How well do first-principles methods describe CsReO4 (Pnma)?

### Density
| source | value | notes |
|---|---|---|
| r2SCAN+rVV10 | 5.46 g/cm³ | calculated |
| DFT-r2SCAN | 5.15 g/cm³ | calculated |
| PBE0 | 4.62 g/cm³ | calculated |
| measured | 4.99 g/cm³ | orthorhombic H0_4 |

### Formation energy
| source | value | notes |
|---|---|---|
| PBE0 | -1.889 eV/atom | calculated |
| DFT-r2SCAN | -2.056 eV/atom | calculated |
| r2SCAN+rVV10 | -2.07 eV/atom | calculated |
| measured | -1076 kJ/mol, or -1.859 eV/atom | formation enthalpy, 298 K |
| measured | -1104 kJ/mol, or -1.907 eV/atom | formation enthalpy, evaluated thermochemical data |